First-principles data

1. InGaAl2Sb2As2 (Cm), +3.6% uniaxial strain along [010]: PET-MAD-S 1.6 (machine-learned potential) volume 27.6 A^3/atom
2. CGe3O8 (C2): PBEsol volume 15.2 A^3/atom
3. AsAuS (Cm): HSE06+D3(BJ) (remark: doubtful) volume 19.5 A^3/atom
4. Sr3Sc2Cu2O5Te2 (I4/mmm): r²SCAN volume 17.3 A^3/atom
5. AgPd2Sn2 (P-3m1): SOGGA volume 19.0 A^3/atom
6. AuCuSn (F-43m): LDA volume 19.1 A^3/atom
7. Ga2Se2Te (I41md), biaxial ε∥ = +4.5%, (100) plane: r²SCAN volume 31.4 A^3/atom; vs lab value: unstrained Ga2Se2Te (I41md): volume 28.26 Å³/atom (diffraction)
8. SiWCN (P3m1): r²SCAN volume 10.9 A^3/atom
9. STeW (R3m), biaxial ε∥ = +2%, (0001) plane: rVV10 volume 23.1 A^3/atom
10. La2Ru4Si3Zn (P-4m2): r²SCAN volume 17.7 A^3/atom
11. Pt2ScSn (I4/mmm): rev-vdW-DF2 volume 18.2 A^3/atom; vs lab value: Pt2ScSn (Fm-3m): volume 17.28 Å³/atom (diffraction)
12. BiCsF6K (P3m1): SevenNet-0 (machine-learned potential) volume 20.4 A^3/atom
13. CuMnPtSc (F-43m): LDA volume 14.7 A^3/atom
14. CInSc (R-3m): SevenNet-0 (machine-learned potential) (remark: doubtful: it relaxed to a cell whose proportions differ from the given one's by over 8%) volume 17.4 A^3/atom
15. ordered CdS0.25Se0.75 (Pmn21), P = 3 GPa: PET-OMAD-S (machine-learned potential) volume 25.9 A^3/atom
16. F6InNaSn (P312): r²SCAN volume 18.0 A^3/atom
17. Ga3AlP3Sb (R3m): HSE06 volume 22.4 A^3/atom
18. delafossite CuGaO2: MACE-MPA-0 (machine-learned potential) volume 11.5 A^3/atom; vs lab value: volume 11.32 Å³/atom (diffraction)
19. CdI2-type HfS2, under uniaxial strain of +0.75% in the [11-20] direction: rev-vdW-DF2 volume 22.3 A^3/atom
20. Ag2HgS2Se2Si (Fmm2): PBEsol volume 23.4 A^3/atom
21. Br5Ca2CdI (Cm): rVV10 volume 32.6 A^3/atom
22. ClCs2LiO (P4/mmm): MS0 volume 27.7 A^3/atom
23. NaSSeY (R3m): LDA volume 22.6 A^3/atom
24. AgBiIn2NiSb (C2), P = 8 GPa: r²SCAN volume 20.1 A^3/atom
25. CrNi8V (P4/m): HSE06 volume 10.6 A^3/atom
26. Cl2Mg2S (R-3m): r²SCAN+D3(BJ) volume 20.0 A^3/atom
27. TaCr2N (Cmmm): HSE06 volume 11.3 A^3/atom
28. ilmenite-type CuO3V (R-3): HSE06 volume 10.2 A^3/atom
29. L12 TaCo3 (Pm-3m): LDA volume 11.3 A^3/atom; vs lab value: volume 12.36 Å³/atom (diffraction)
30. GaRhSr (P4/nmm), biaxial ε∥ = -0.75%, (001) plane: r²SCAN volume 23.8 A^3/atom
31. S2SeZn3 (P3m1): Stillinger-Weber (force field) volume 20.9 A^3/atom
32. O2PdRh (R-3m): PET-OMat-S (machine-learned potential) volume 12.3 A^3/atom